Task: estimate the r2SCAN+D4 result for Be4Si2O7(OH)2 (space group Cmc21).
Answer: calculated energy gap 6.74 eV

Task: estimate the an optimally tuned hybrid with spin-orbit coupling result for BaPd(IO3)4 (space group P1) (on the r2SCAN structure).
Answer: calculated energy gap 4.68 eV
In the lab, BaPd(IO3)4 (P1) shows a band gap of 1.97 eV (UV-vis diffuse reflectance).

Task: estimate the B3LYP result for zincblende CuBr (single point on the r2SCAN geometry).
Answer: calculated energy gap 2.47 eV
In the lab, it shows a band gap of 3.08 eV (direct).

Task: estimate the r2SCAN0 result for γ-CuI (space group F-43m, cubic).
Answer: calculated energy gap 3.63 eV
Measurements on CuI (F-43m) find a band gap of 3.0 eV (approximate).